First-principles data

Compound & Symmetry & System & Functional & Remark & Result & observed \\
\hline
orthorhombic SrPbO3 & Pnma & (010) slab & r²SCAN+rVV10 & may be polar & E_surf 1.18 J/m2 & - \\
Mg1 O2 Zn1 & I-42d & - & r²SCAN+rVV10 & - & calculated E_g (direct) 2.53 eV & Mg1 O2 Zn1 (alloy, P63mc): band gap 4.5 eV (film) \\
Cu1 Sb3 Zr5 & P63/mcm & (10-10) slab & r2SCAN meta-GGA & on (10−10), with the saddle 0.25 eV below the gas & E_a(H2(g) dissociative adsorption, r2SCAN) 0 eV & - \\
Bi1 O3 Zn1 & R3 & - & r2SCAN meta-GGA & - & magnetization M 0.00 μ_B/atom & - \\